DFT results

PET-OMAD-S (machine-learned potential) gives LiCaSeCl [#160] a volume per atom of 29.2 Å^3/atom.
r2SCAN meta-GGA predicts that Mg2PdAg [Fm-3m] has a volume per atom of 16.8 Å^3/atom.
r2SCAN meta-GGA predicts that CdPbTe2 [#166] has a volume per atom of 31.4 Å^3/atom.
DFT (PBEsol) gives Na2Cu2SeTe [#187] a volume per atom of 21.7 Å^3/atom.
mBEEF predicts that MgCd7SSe7 [P3m1] (-1.5% biaxial strain in the (0001) plane) has a volume per atom of 28.0 Å^3/atom.
HSE06 hybrid DFT predicts that HfTaW4C4 [#10] has a volume per atom of 12.0 Å^3/atom.
DFT (PBEsol) predicts that Co2PtNiAlSi [#24] has a volume per atom of 13.2 Å^3/atom.
HSE06 hybrid DFT predicts that Os2O5 [#12] has a volume per atom of 12.6 Å^3/atom.
PET-MAD-S 1.6 (machine-learned potential) gives NbPd3 [#69] a volume per atom of 15.3 Å^3/atom. Experimentally, NbPd3 (I4/mmm) has a volume of 14.90 Å³/atom (diffraction).
vdW-DF-cx gives SrLaAg2Ge2 [#164] (remark: doubtful: it relaxed to a cell whose proportions differ from the given one's by over 8%) a volume per atom of 24.1 Å^3/atom.
DFT-LDA predicts that MgSnS2 [#166] (at 2 GPa) has a volume per atom of 20.0 Å^3/atom.
HSE12s gives Ti5In3 [#65] a volume per atom of 18.5 Å^3/atom.
SOGGA predicts that MgCdZn3O5 [#44] has a volume per atom of 12.6 Å^3/atom.
vdW-DF3-opt2 predicts that 3R-TaSe2 [R3m] has a volume per atom of 21.9 Å^3/atom. Experiment gives TaSe2 (P63/mmc) a volume of 21.75 Å³/atom (diffraction).
r2SCAN meta-GGA predicts that SrRhSn [#129] (+2% uniaxial strain along [110]) has a volume per atom of 26.0 Å^3/atom.
r²SCAN-L predicts that TaZr4Zn3 [#123] has a volume per atom of 19.1 Å^3/atom.
BLYP predicts that Au6BSn2 [#225] has a volume per atom of 20.5 Å^3/atom.
DFT-LDA predicts that InGa2AlAs4 [#111] has a volume per atom of 23.4 Å^3/atom.
MACE-MPA-0 (machine-learned potential) gives CaSn2Te3 [#164] a volume per atom of 33.3 Å^3/atom.
r²SCAN-L predicts that Au3AsS4 [#31] has a volume per atom of 25.5 Å^3/atom.
optB88-vdW gives NbS2 [#166] (-1.5% biaxial strain in the (0001) plane) a volume per atom of 19.8 Å^3/atom.
BEEF-vdW gives TiSe [#187] a volume per atom of 17.4 Å^3/atom. Experimentally, TiSe (P63/mmc) has a volume of 17.06 Å³/atom (diffraction).
PET-MAD-S 1.6 (machine-learned potential) predicts that AuAgSn4 [#123] has a volume per atom of 25.6 Å^3/atom.
AM05 predicts that RbKBr2F2 [#63] has a volume per atom of 26.3 Å^3/atom.
DFT (PBEsol) predicts that HgPbF6 [#148] (remark: doubtful) has a volume per atom of 16.7 Å^3/atom.
rigid-ion Morse (force field) predicts that CaSnO3 [#74] has a volume per atom of 12.5 Å^3/atom. As measured, CaSnO3 (Pm-3m) has a volume of 10.97 Å³/atom (diffraction).
PET-OMat-S (machine-learned potential) gives NiCu5 [#187] a volume per atom of 11.6 Å^3/atom.
HSE06 hybrid DFT gives Au3CuCl4 [#121] a volume per atom of 25.1 Å^3/atom.
DFT (PBEsol) gives Co3N [#182] (-2.25% biaxial strain in the (11-20) plane) a volume per atom of 9.0 Å^3/atom.
DFT (PBEsol) gives Cs2Ac2SeS3 [#6] (+1.6% uniaxial strain along [100]) a volume per atom of 34.9 Å^3/atom.
PET-OMat-S (machine-learned potential) gives CsNaMg2Bi2 [P4mm] a volume per atom of 37.6 Å^3/atom.
HSE06 hybrid DFT gives Cs2NaInCl6 [Fm-3m] a volume per atom of 30.3 Å^3/atom.